In2AlN3 [P-3m1] was studied in PBEsol (remark: without LO-TO splitting), where its highest optical phonon frequency at Γ equals 604 1/cm. A15 Nb₃Sn ([111] axis strained uniaxially by +2%) was studied in PBEsol (remark: without LO-TO splitting), where its highest optical phonon frequency at Γ equals 214 1/cm. LaYFe₂Ge₂Si₄ [Amm2, orthorhombic] (with the lattice vectors of LaYRu₂Ge₂Si₄) was studied in SevenNet-l3i5 (machine-learned potential) (remark: without LO-TO splitting), where its highest optical phonon frequency at Γ equals 346 1/cm. Ge₃CO₈ [P1, triclinic] (with the lattice vectors of Si₃CO₈) was studied in SevenNet-0 (machine-learned potential) (remark: without LO-TO splitting), where its highest optical phonon frequency at Γ equals 1042 1/cm. FrK₃Br₄ [Cmmm, orthorhombic] (with the lattice vectors of FrK₃Cl₄) was studied in HISS+SOC (remark: without LO-TO splitting), where its highest optical phonon frequency at Γ equals 166 1/cm. Within MACE-MPA-0 (machine-learned potential), Ba2MgAu [Amm2] (remark: without LO-TO splitting) is found to have a highest optical phonon frequency at Γ of 195 1/cm. NiAg₂Sn₂ [P6̄m2, hexagonal] was studied in r2SCAN (remark: without LO-TO splitting), where its highest optical phonon frequency at Γ equals 198 1/cm. AlB3N3Sb [Cm] was studied in PET-OMat-S (machine-learned potential) (remark: without LO-TO splitting), where its highest optical phonon frequency at Γ equals 1153 1/cm. Within PET-OMat-S (machine-learned potential), Y₅InN₆ [P2/m, monoclinic] (+2.4% (010) biaxial strain, out-of-plane dimension fixed) (remark: without LO-TO splitting) is found to have a highest optical phonon frequency at Γ of 522 1/cm. CaCdBi [I4/mmm] was studied in HSE06 (remark: without LO-TO splitting), where its highest optical phonon frequency at Γ equals 175 1/cm. Within PET-OMat-S (machine-learned potential), Zn₄RhNi [I4/mmm, tetragonal] (remark: without LO-TO splitting) is found to have a highest optical phonon frequency at Γ of 282 1/cm. Within HSE06, Z phase (NbCrN) (remark: without LO-TO splitting) is found to have a highest optical phonon frequency at Γ of 594 1/cm. Within PBEsol, Li2CdGeSe4 [I-42m] (remark: without LO-TO splitting) is found to have a highest optical phonon frequency at Γ of 278 1/cm. WTaS₂Se₂ [P6̄m2, hexagonal] was studied in HSE06+D3(BJ) (remark: without LO-TO splitting), where its highest optical phonon frequency at Γ equals 441 1/cm. Within PBEsol, YAuO₂ [R3̄m, rhombohedral] (remark: without LO-TO splitting) is found to have a highest optical phonon frequency at Γ of 659 1/cm. Within PET-OMat-S (machine-learned potential), SrAg4Sb2 [R-3m] (+3% uniaxial strain along [11-20], other dimensions held) (remark: without LO-TO splitting) is found to have a highest optical phonon frequency at Γ of 125 1/cm. Within r2SCAN, GaInAsN [P3m1] (remark: without LO-TO splitting) is found to have a highest optical phonon frequency at Γ of 609 1/cm. Within r2SCAN, FeAl [Cmcm, orthorhombic] (remark: without LO-TO splitting) is found to have a highest optical phonon frequency at Γ of 402 1/cm. Na₂HgSiS₄ [I4̄2m, tetragonal] ([110] axis strained uniaxially by -4.5%) was studied in optPBE-vdW (remark: without LO-TO splitting), where its highest optical phonon frequency at Γ equals 518 1/cm. Within r2SCAN, Sc₂ZrIn [P4/mmm, tetragonal] (+2% (001) biaxial strain, out-of-plane dimension fixed) (remark: without LO-TO splitting) is found to have a highest optical phonon frequency at Γ of 201 1/cm. ordered Ta₀.₅Nb₀.₅Al₃ [P4/mmm, tetragonal] (with the lattice vectors of TaNbW₆) was studied in HSE06 (remark: without LO-TO splitting), where its highest optical phonon frequency at Γ equals 280 1/cm. BaFe₂C₂ [I4/mmm, tetragonal] (-3% (001) biaxial strain) was studied in r2SCAN (remark: without LO-TO splitting), where its highest optical phonon frequency at Γ equals 631 1/cm. Within r²SCAN+rVV10, PdAlF₆ [C2/m, monoclinic] (remark: without LO-TO splitting) is found to have a highest optical phonon frequency at Γ of 661 1/cm. Within PET-OMAD-S (machine-learned potential), ZrWGe₂Si₂ [P4mm, tetragonal] (remark: without LO-TO splitting) is found to have a highest optical phonon frequency at Γ of 348 1/cm. ordered Cd₀.₅Hg₀.₅S [R3m, rhombohedral] (at 4.5 GPa) was studied in r2SCAN (remark: without LO-TO splitting), where its highest optical phonon frequency at Γ equals 319 1/cm. Ca₂Zn₂OSe₂F₂ [I4/mmm, tetragonal] was studied in SevenNet-l3i5 (machine-learned potential) (remark: without LO-TO splitting), where its highest optical phonon frequency at Γ equals 433 1/cm. V₅Mo₂ [I4/mmm, tetragonal] was studied in PBEsol (remark: without LO-TO splitting), where its highest optical phonon frequency at Γ equals 294 1/cm. Within PBEsol, RuAuF₆ [R3̄, rhombohedral] (remark: not the ground state; without LO-TO splitting) is found to have a highest optical phonon frequency at Γ of 582 1/cm. Experimentally, SrO (Fm-3m) has a highest zone-centre phonon of 224.2 cm⁻¹ (TO mode). Within r2SCAN, SrO [P6₃/mmc, hexagonal] (remark: without LO-TO splitting) is found to have a highest optical phonon frequency at Γ of 480 1/cm. In experiments on unstrained HgSe (F-43m), the highest zone-centre phonon is 133 cm⁻¹ (90 K, Raman scattering). Within r2SCAN, zinc-blende HgSe [F-43m] (-1.5% uniaxial strain along [111]) (remark: without LO-TO splitting) is found to have a highest optical phonon frequency at Γ of 117 1/cm. W₄MoC₄ [I4/m, tetragonal] (with the lattice vectors of Ta₄MoC₄) was studied in PBEsol (remark: without LO-TO splitting), where its highest optical phonon frequency at Γ equals 717 1/cm. Within r2SCAN, Na₂In₂SeTe₃ [C2, monoclinic] (remark: without LO-TO splitting) is found to have a highest optical phonon frequency at Γ of 199 1/cm.